First-principles data

crystal, space group, case, functional, result, experiment
MgZn5O6, C2/m, "neutral antisite magnesium on the zinc sublattice (site 1 of 3), 36-atom simulation cell", hybrid DFT (HSE06), computed widest gap near the Fermi level 3.249 eV; computed gap between filled and empty levels 3.249 eV, -
Rb2ZnAsH, P21/m, -, DFT-LDA, computed widest gap near the Fermi level 1.370 eV; computed gap between filled and empty levels 1.370 eV, -
Mg2HgS3, Fdd2, -, hybrid DFT (HSE06), computed widest gap near the Fermi level 2.777 eV; computed gap between filled and empty levels 2.777 eV, -
ZnV2O6, Amm2, -, EV93, computed widest gap near the Fermi level 1.715 eV; computed gap between filled and empty levels 1.715 eV, "ZnV2O6 (C2/m): band gap = 2.09 eV (powder, diffuse reflectance)"
Mg2SnZnO4, Pmm2, "zinc-site aluminum, 1 in every 4 substituted", HSE06+D3(BJ), computed widest gap near the Fermi level 1.228 eV; computed gap between filled and empty levels 0.000 eV, -
tetragonal zircon BiVO4, I41/amd, "Al substituting for Bi, 1 in 6", hybrid DFT (HSE06), computed widest gap near the Fermi level 4.151 eV; computed gap between filled and empty levels 4.151 eV, -
In3AlP2Sb2, Pm, "phosphorus-site tin (next to 1 Al and 3 In), 1 in every 8 substituted", DFT (r2SCAN), computed widest gap near the Fermi level 0.261 eV; computed gap between filled and empty levels 0.000 eV, -
Zr2N2O, I4/mmm, "neutral N vacancy, 25-atom cell", DFT (PBEsol), computed widest gap near the Fermi level 1.212 eV; computed gap between filled and empty levels 0.000 eV, -
AgAlSiTe4, I-4, -, DSH, computed widest gap near the Fermi level 2.041 eV; computed gap between filled and empty levels 2.041 eV, -
Pb5CdS6, P-3m1, -, hybrid DFT (HSE06), computed widest gap near the Fermi level 0.974 eV; computed gap between filled and empty levels 0.974 eV, -
Mg6CdZnO8, Cmmm, "neutral oxygen vacancy defect (next to 5 Mg and 1 Zn), 32-atom simulation cell", DD-r2SCANH, computed widest gap near the Fermi level 3.789 eV; computed gap between filled and empty levels 3.789 eV, -
AgBSe2, P1, "selenium-site antimony (site 2 of 4), 1 in every 16 substituted", hybrid DFT (HSE06), computed widest gap near the Fermi level 1.044 eV; computed gap between filled and empty levels 1.044 eV; net spin moment of the cell 1 μB, -